{"formula": "C20H8F2Mn2O8S2", "sg": "P-1", "xc": "rVV10", "Voigt–Reuss–Hill shear modulus [GPa]": 3.97, "Hill-averaged Young's modulus [GPa]": 10.75, "Poisson's ratio (Voigt–Reuss–Hill average)": 0.355}
{"formula": "Ge3 Sc2 Se3 Te3", "sg": "R3m", "xc": "LDA", "density of states within about 0.4 eV of the Fermi energy [states/eV per atom]": 0.225}
{"formula": "Ba2 Nb5 O9", "sg": "P4/mmm", "case": "under biaxial strain of +3% in the (001) plane", "xc": "r2SCAN+SOC", "volume per atom [Å3/atom]": 13.9, "measured": "unstrained Ba2 Nb5 O9 (P4/mmm): volume = 13.29 Å³/atom (diffraction)"}
{"formula": "Co5 Si3", "sg": "Cmmm", "xc": "r²SCAN", "lattice parameter a [Å]": 6.306, "cell parameter along the b axis [Å]": 7.219, "lattice parameter c [Å]": 3.621, "mass per unit volume [g/cm^3]": 7.634, "average nearest-neighbor distance [Å]": 2.334}
{"formula": "Al5 Co1 Ir4", "sg": "P4/mmm", "xc": "r²SCAN", "R(589 nm) [%]": 48.04, "refractive index at 589 nm": 2.905, "extinction coefficient k at 589 nm": 2.667, "refractive index at 193 nm": 2.321, "extinction coefficient k at 193 nm": 1.322}
{"formula": "C₁₂H₈Br₂AuN₄", "sg": "P1̄", "xc": "r²SCAN", "maximum first-shell bond length around bromine [Å]": 3.125}
{"formula": "HfPd6Sn", "sg": "P4/mmm", "xc": "PET-OMat-S (machine-learned potential)", "Voigt–Reuss–Hill shear modulus [GPa]": 70.66, "Hill-averaged Young's modulus [GPa]": 184.4, "elastic tensor component C11 [GPa]": 232.4, "elastic tensor component C12 [GPa]": 121.8, "elastic tensor component C13 [GPa]": 120.8, "elastic tensor component C33 [GPa]": 225.9}
{"formula": "Mn3Pt", "sg": "P-4m2", "xc": "mBEEF", "total magnetic moment per atom [μB/atom]": 0.00}
{"formula": "Rh4 Sn1 Zn3", "sg": "I4/mmm", "xc": "GGA-PBEsol", "incompressibility [GPa]": 199}
{"formula": "Nb1 S5 Te1 W2", "sg": "Cm", "xc": "rev-vdW-DF2", "volume per atom [Å3/atom]": 19.7}
{"formula": "ordered Mg₀.₂₅Zn₀.₇₅S₀.₇₅Se₀.₂₅", "sg": "Cm", "xc": "r²SCAN", "calculated energy band gap [eV]": 2.56}
{"formula": "NiPtAgCuRu4", "sg": "Pmm2", "xc": "GGA-PBEsol", "volume per atom [Å3/atom]": 13.4}
{"formula": "TaMnIr2", "sg": "Pmmm", "case": "at 2 GPa", "xc": "PBEsol+DMFT", "remark": "not the ground state", "max. long-lived d moment (PM state) [Bohr magnetons]": 2.003, "highest instantaneous on-site magnetic moment of the d electrons [Bohr magnetons]": 2.671}
{"formula": "Co4PtMn3", "sg": "R3m", "xc": "MACE-MPA-0 (machine-learned potential)", "softest optical mode frequency at q = 0 (negative if unstable) [cm⁻¹]": 42.93}
{"formula": "NiAs-type CrTe", "xc": "MS0", "total magnetic moment per atom [μB/atom]": 2.00, "measured": "saturation moment per atom = 1.2 μB"}
{"formula": "Bi1 Mn2 Sb1", "sg": "R3̄m", "xc": "HSE", "heat of formation [eV per atom]": -0.11}